Simulation summary

C2Cl16Si6 (P-1), 4.5 GPa by r²SCAN+D3(BJ) => volume 20.3 Å³/atom
K2SrTa2O7 (I4/mmm), -3% uniaxial strain along [110] by DFT-HSE06 => mean transverse strain 0.906 %
Cu7W (Fm-3m) by DFT-PBEsol => density 10.76 g/cm³, mean distance to the nearest neighbour 2.579 Å, lattice constant a 7.293 Å, mean distance from the Cu site to its 12 nearest neighbours 2.579 Å
Nb2MoO8 (Cmm2), +3% biaxial strain in the (001) plane by GW (G0W0@PBEsol) => calculated band gap 2.42 eV
SnNbTiHf (P4mm) by DFT-r2SCAN => lattice constant a 3.515 Å, lattice constant c 6.317 Å, density 9.320 g/cm³, mean distance to the nearest neighbour 2.904 Å
VSrF6 (Fm-3m) by PET-OMat-S (machine-learned potential) => bulk modulus 49 GPa
CaF2-type nickel disilicide by DFT-PBEsol => bulk modulus 158 GPa
C5H12Cl2N4OZn (P-1), 3 GPa by DFT (LDA) => hole mass (harmonic mean over directions) 3.141 m_e
SnLa3N2 (I4/mmm), 3 GPa by MS2 => density of states within about 0.2 eV of the Fermi level 0.539 states/eV per atom
FeCo3B2 (Fmm2) by PET-OMat-S (machine-learned potential) => shear modulus (Hill average) 119.4 GPa, Young's modulus (Hill average) 309.1 GPa, Poisson's ratio (Hill average) 0.294, longitudinal speed of sound in a polycrystal 7.137 km/s, transverse speed of sound in a polycrystal 3.855 km/s, elastic Debye temperature 621.5 K
digallium pentatelluride (Cmc2_1), [100] axis strained uniaxially by -0.8% by HSE06+D3 => volume 32.4 Å³/atom
ZnPt3La4 (Pmm2) by vdW-DF-cx (remark: doubtful: it includes the strain energy of another functional's geometry) => formation energy -0.88 eV/atom
FeLuGe2 (Cmcm) by DFT-PBEsol => formation energy -0.46 eV/atom
bismuth selenide (P31c), ε_biax = -1% in the (10-10) plane by DFT-HSE06 (remark: doubtful) => hole mass (harmonic mean over directions) 0.526 m_e; vs lab value: unstrained Bi2Se3 (R-3m): hole mass 0.125 m_e
V4C2SnGe (P-6m2) by SCAN (remark: doubtful: it includes the strain energy of another functional's geometry) => formation energy -0.46 eV/atom
InLa2O2 (I4/mmm), +1.6% (001) biaxial strain, out-of-plane dimension fixed by DFT (LDA) (remark: doubtful: the average over energy may be far from the value at the Fermi level itself, and can even change the other way) => density of states within about 0.2 eV of the Fermi level 0.898 states/eV per atom
AgLi2F3 (P-3m1), 6 GPa by DFT-r2SCAN => mean electron effective mass 1.23 m_e
LaY5Bi6 (C2/m), -0.8% uniaxial strain along [100] by DFT-r2SCAN => longest distance from Y to its first shell of neighbours 3.190 Å, mean transverse strain 0.236 %
In3GaN4 (R-3m) by TASK => calculated band gap 1.29 eV
SnKCs2OF5 (I4mm), [110] axis strained uniaxially by -1.6% by DFT-HSE06 => lattice constant a 6.531 Å, lattice constant c 9.397 Å, density 4.430 g/cm³, mean distance to the nearest neighbour 2.298 Å, shortest distance from Sn to its first shell of neighbours 1.897 Å, longest distance from Sn to its first shell of neighbours 2.051 Å
CdSiCl6 (R-3) by DFT-PBEsol => shear modulus (Hill average) 17.93 GPa, Young's modulus (Hill average) 45.49 GPa, elastic constant C11 50.86 GPa, elastic constant C12 15.51 GPa, elastic constant C13 24.13 GPa
15R-silicon carbide (R3m), [1-100] axis strained uniaxially by -0.8% by DFT-r2SCAN => volume 10.3 Å³/atom; vs lab value: unstrained SiC (P3m1): volume 10.33 Å³/atom (diffraction)
C6H8Cl6Cu2N4 (P-1) by M11 (remark: not the ground state) => largest spin moment on one atom 0.738 μB
Hf3ZrIn2C2 (P-6m2) by BEEF-vdW (remark: doubtful: it includes the strain energy of another functional's geometry) => energy relative to the P3m1 order 0.091 meV/atom